monoclinic Bi$_3$SbSeTe$_5$ in No. 6 was studied in r²SCAN+D3(BJ), where its reciprocal of the direction-averaged inverse hole effective mass equals 0.154 m₀, its median photon energy of the optical transitions equals 2.207 eV and its energy relative to the composition-weighted average of Sb$_4$SeTe$_5$ and Bi$_4$SeTe$_5$ in their P2/m forms equals 3.021 meV per atom.
the tetragonal Hf$_3$Sb (100) surface in No. 82 (11.1 Å thick) was studied in HSE06 hybrid DFT, where its calculated energy gap equals 0.0 eV.
the rhombohedral AlAs$_4$BGa$_2$ (11$\bar{2}$0) surface in No. 160 (7.7 Å thick) was studied in HSE06 hybrid DFT, where its EA equals 4.0 eV.
N substituting for O (site 6 of 6) in MnI2O6 in P21 (8.33% N) was studied in DFT-LDA (remark: not the ground state), where its net spin magnetization integrated over the cell equals 9 Bohr magnetons and its highest spin moment of any atom equals 4.296 Bohr magnetons.
rhombohedral Al$_2$Co$_3$Ga$_2$ in No. 166 was studied in DFT-LDA, where its mean density of states in a window of roughly ±0.2 eV centred on E$_F$ equals 0.704 states/eV per atom.
Within r2SCAN meta-GGA, neutral titanium on the ruthenium site (Ti$_\text{Ru}$) (next to 3 Ta and 5 Ti) in monoclinic Cu$_2$Ru$_3$TaTi$_4$ in No. 8 (30-atom simulation cell) is found to have a mean density of states in a window of roughly ±0.4 eV centred on E$_F$ of 0.753 states/eV per atom.
Within r²SCAN+SOC, a zirconium-for-yttrium substitution (Zr$_\text{Y}$) in orthorhombic Co$_2$Ga$_2$Y in No. 67 (substitution level 1/6) (remark: doubtful: it includes the strain energy of another functional's geometry) is found to have a substitution energy E$_{sub}$ of 0.6 eV.
Within r²SCAN+rVV10, the neutral carbon interstitial (C$_\text{i}$) in cubic Fe$_4$ScV in No. 216 (24-atom simulation cell) (remark: doubtful) is found to have a mean density of states in a window of roughly ±0.4 eV centred on E$_F$ of 0.674 states/eV per atom, a spin polarization near the Fermi level of -32.54 %, a net spin magnetization integrated over the cell of 25.99 Bohr magnetons and a highest spin moment of any atom of 2.633 Bohr magnetons.
tetragonal CrNa$_3$O$_4$ in No. 121 was studied in r2SCAN meta-GGA, where its ΔH$_f$ equals -2.0 eV/atom.
ZrTi4Mn in C2/m was studied in SevenNet-l3i5 (machine-learned potential) (remark: doubtful: it relaxed to a cell whose proportions differ from the given one's by over 8%), where its ΔH$_f$ equals -0.1 eV/atom.
Within r2SCAN meta-GGA, monoclinic AuSb$_3$Se$_3$ in No. 11 is found to have a unit-cell edge length a of 8.136 Å, a unit-cell parameter b of 3.990 Å and a unit-cell edge length c of 11.48 Å.
Within r²SCAN+rVV10, Li substituting for Ga in zinc-blende GaSb in F-43m (1 in 16) is found to have a calculated maximum bandgap in the neighbourhood of the Fermi energy of 0.622 eV and a calculated ε(lowest unoccupied) − ε(highest occupied) of 0.000 eV. As measured, undoped GaSb (zinc blende, F-43m) has a band gap of 0.81 eV (0 K, temperature-dependent photoluminescence).
A Br-for-S substitution (Br$_\text{S}$) in ordered Rb$_{1.5}$K$_{0.5}$S in P$\bar{4}$m2 (1/8 substitution) was studied in HSE06 hybrid DFT, where its calculated maximum bandgap in the neighbourhood of the Fermi energy equals 2.485 eV and its calculated ε(lowest unoccupied) − ε(highest occupied) equals 0.000 eV.
A neutral Al-on-Ta antisite in HfTaAl4 in F-43m (24-atom cell, from the pure elements) was studied in HSE06 hybrid DFT (remark: doubtful: it includes the strain energy of another functional's geometry), where its defect formation enthalpy ΔH$_f$ equals 1.6 eV.
ZrCoCu2 in I4/mmm was studied in GGA-PBEsol, where its mean density of states in a window of roughly ±0.2 eV centred on E$_F$ equals 0.348 states/eV per atom, its Fermi-surface average of v$_F$ equals 4.534 10⁵ m/s, its modulus of rigidity (Hill average) equals 51.19 GPa, its E$_{VRH}$ equals 139.4 GPa, its C$_{11}$ equals 213.4 GPa and its C$_{12}$ equals 171.0 GPa.
The (11-20) surface of Au2SnSb in R-3m (14.2 Å film) was studied in GGA-PBEsol, where its WF equals 4.6 eV.